Calculated properties

* ordered VSe<sub>0.5</sub>S<sub>0.5</sub> (space group No. 187): PET-MAD-S 1.6 (machine-learned potential) K<sub>0</sub> 137 GPa
* rock-salt TaC (space group No. 225): DFT-PBE K<sub>0</sub> 328 GPa [expt.: bulk modulus 344 GPa (room-temperature experiment of Brown et al. 1966)]